G-type Ce2Si2O7: theory against experiment

Density
- measured: 4.84 g/cm³ (type G (pseudo-orthorhombic, P21/n), powder, X-ray density)
- measured: 4.81 g/cm³ (type G (pseudo-orthorhombic, P21/n), powder, 293 K, pycnometer)
- calculated, r2SCAN: 4.8 g/cm³
- calculated, r²SCAN+U: 4.79 g/cm³

Volume
- measured: 14.09 Å³/atom (298 K, diffraction)
- calculated, r2SCAN: 14.1 Å³/atom
- calculated, r²SCAN+U: 14.13 Å³/atom